crystal; space group; case; functional; remark; result; experimental value
Li3YPt2In2; R3m; -; DFT (PBEsol); -; heat of formation -0.66 eV per atom; -
In4GaAs5; I-4; -; HSEsol; -; "calculated direct gap Eg^dir 0.57 eV; calculated SOC-corrected band gap 0.44 eV; crystallographic density Dx 5.67 g/cm3; ΔE vs. competing phases 6 meV atom⁻¹"; "Ga0.2In0.8As (alloy, F-43m): band gap = 0.51 eV (film, 300 K, direct; epitaxial single crystal on (100) GaAs, n = 1e17-1e18 cm-3, electroreflectance); In0.8Ga0.2As (alloy, zinc blende, F-43m): band gap = 0.51 eV (film, 300 K, photoluminescence)"
TlHoO2; R-3m; -; HSE06 hybrid DFT; 4f levels left out; calculated electronic band gap 2.19 eV; -
CsAlTiO4; Pna2_1; -; r2SCAN meta-GGA; -; mean atomic volume 18.3 Å³ per atom; -
BaTiO3 (BTO); P-1; -; HSE06 hybrid DFT; -; heat of formation -3.20 eV per atom; BaTiO3 (P4mm): formation enthalpy = -1659.8 kJ/mol (298 K)
Y2Si3O3N4; P-42_1m; -; DFT (PBEsol); -; mean atomic volume 11.7 Å³ per atom; -
SrFe7Sc15InS32; R3m; -; HSE06 hybrid DFT; -; calculated electronic band gap 1.58 eV; -
Be15In2Ge15N32; P1; -; r2SCANh; -; calculated electronic band gap 4.39 eV; -
Sr2Nb2SiO7; Pca2_1; -; r2SCAN meta-GGA; -; "rigidity modulus 38 GPa; E 102 GPa"; -
V2C; P-31m; -; r2SCAN meta-GGA; -; "rigidity modulus 135 GPa; E 347 GPa"; -
Pb8La4V5S22; P-1; -; r2SCAN+rVV10; -; "rigidity modulus 23 GPa; E 60 GPa"; -
BaSrTeSe; R3m; (10-14) surface; r2SCAN+rVV10; -; surface energy σ 0.43 J/m^2; -